Computed values

1. NbTaLi2O6 (C2), (100) biaxial strain, ε = +2%: GGA-PBEsol volume 12.4 Å³ per atom
2. Ga3AlAs2Bi2 (Pm), (001) biaxial strain, ε = +1%: GGA-PBEsol density of states within about 0.2 eV of the Fermi level 0.085 states/eV per atom
3. Ga3PAsSb (Imm2): r2SCAN meta-GGA computed smallest direct gap 0.657 eV
4. NbYO4 (Cmmm), external pressure of 12 GPa: HSE06@PBE computed band gap 4.42 eV [experiment: NbYO4 (C2/c) at ambient pressure: optical gap = 4.4 eV (luminescence excitation spectrum)]
5. Mg3Cd2O5 (I-4m2): PET-OMat-S (machine-learned potential) volume 14.0 Å³ per atom
6. B2NAs (P-4m2), (110) biaxial strain, ε = +0.5%: MACE-MPA-0+D3(BJ) (machine-learned potential) (remark: doubtful: it relaxed to a cell whose proportions differ from the given one's by over 8%) volume 9.5 Å³ per atom
7. NiO8Cl2, two-dimensional crystal, in-plane εxx = εyy = -0.5%: RPBE+U largest spin moment on one atom 1.839 μB
8. LuYLa2O6 (Pm): HSE06@PBE computed smallest direct gap 6.055 eV
9. TiHfO4 (Pc), (001) biaxial strain, ε = -1%: GGA-PBE lattice constant a 4.927 Å, lattice constant b 4.935 Å, lattice constant c 5.414 Å, density 7.367 g/cm³, mean distance to the nearest neighbour 1.915 Å, shortest distance from O to its first shell of neighbours 1.840 Å [experiment: unstrained TiHfO4 (Pbcn): density = 7.21 g/cm³]
10. GeSiO4 (Cmmm), +1.5% uniaxial strain along [100]: WC computed band gap 2.97 eV
11. Co5Pd (R32): SevenNet-0 (machine-learned potential) energy of formation 0.04 eV per atom
12. Mn3RbAs5O19 (Cm): r2SCAN meta-GGA net moment 0.32 μB per atom
13. TiCrCN (P4/mmm): GGA-PBEsol (remark: without LO-TO splitting) top optical phonon 628 cm⁻¹
14. MoSi3C4 (P3m1): MACE-MPA-0 (machine-learned potential) volume 11.1 Å³ per atom
15. spinel Mn2ZnO4, uniaxial [001] strain of -1.2%: GGA-PBEsol (remark: not the ground state) volume 10.7 Å³ per atom [experiment: unstrained Mn2ZnO4 (I41/amd): volume = 10.80 Å³/atom (diffraction)]
16. AsI3 (R-3), at 0.5 GPa: r2SCAN+D3(BJ) (remark: doubtful) hole mass (harmonic mean over directions) 1.014 m_e